First-principles data

| formula | symmetry | system | functional | remark | cell volume per atom [Å^3/atom] | measured |
|---|---|---|---|---|---|---|
| Ni2InSb | P21 | at 16 GPa | MACE-MPA-0 (machine-learned potential) | - | 14.9 | - |
| ordered InGa0.5Al0.5O3 | R3, no. 146 | at 2.5 GPa | MACE-MPA-0+D3(BJ) (machine-learned potential) | - | 10.6 | - |
| Pb2SSe | R-3m | - | PET-OMAD-S (machine-learned potential) | - | 27.1 | - |
| Pb2ZrSnO6 | I4mm, no. 107 | - | SevenNet-l3i5 (machine-learned potential) | - | 14.7 | - |
| L11 PtCu | R-3m, no. 166 | +2% uniaxial strain along [0001] | MEAM (force field) | - | 13.9 | - |
| zinc-blende BP | F-43m | - | PBE+D3(BJ) | - | 11.4 | volume 11.68 Å³/atom (diffraction) |
| Hf5CN4 | R-3m, no. 166 | -2.4% biaxial strain in the (0001) plane | PET-OMAD-S (machine-learned potential) | - | 11.2 | - |
| pyrochlore La2Ti2O7 | Fd-3m, no. 227 | - | PET-MAD-S 1.6+D3(BJ) (machine-learned potential) | - | 12.8 | La2Ti2O7 (P21): volume 12.65 Å³/atom (diffraction) |
| In6AlGaS8 | Amm2 | -2.4% biaxial strain in the (010) plane | r²SCAN | - | 25.3 | - |
| Hf3Si3N8 | R3, no. 146 | +2.25% uniaxial strain along [0001] | PBE | - | 12.0 | - |
| NiAs-type ScTe | P63/mmc, no. 194 | started as NiAs type | PBE | - | 25.8 | - |
| 3C-AlN | - | - | SevenNet-0+D3(BJ) (machine-learned potential) | - | 10.4 | AlN (P63mc): volume 10.43 Å³/atom (diffraction) |
| CuGaTe2 | R3m, no. 160 | - | r²SCAN | - | 27.5 | - |
| CaZrTa2O8 | C2 | - | PBEsol | - | 11.6 | - |
| Sr4SiIBr3 | P-43m | - | LDA | - | 39.9 | - |
| In2AlP2As | P3m1, no. 156 | - | PET-MAD-S 1.6 (machine-learned potential) | - | 24.8 | - |
| CrFeCoSi | F-43m, no. 216 | at 20 GPa | MACE-MPA-0 (machine-learned potential) | - | 10.2 | - |
| Pt2Mo-type MoNi2 | - | - | PBEsol | - | 11.9 | - |
| ordered W0.25Mo0.75 | P2/m, no. 10 | +2.4% uniaxial strain along [001] | r²SCAN | - | 15.9 | - |
| hcp Ru | P63/mmc | -3.6% biaxial strain in the (11-20) plane | MACE-MPA-0 (machine-learned potential) | - | 13.3 | unstrained Ru (P63/mmc): volume 13.57 Å³/atom (diffraction) |
| scheelite-type NaReO4 | - | +2.4% biaxial strain in the (001) plane | MACE-MPA-0 (machine-learned potential) | - | 15.8 | - |
| Si6C4SnGe | P1 | -0.5% biaxial strain in the (001) plane | PBEsol | doubtful: it relaxed to a cell whose proportions differ from the given one's by over 8% | 13.4 | - |
| NiAs-type PdSb | - | at 4 GPa | PBE | - | 20.4 | PdSb (P63/mmc) at ambient pressure: volume 20.10 Å³/atom (diffraction) |
| CoZnO2 | P3m1 | +2.4% biaxial strain in the (0001) plane | rigid-ion Morse (force field) | - | 11.9 | - |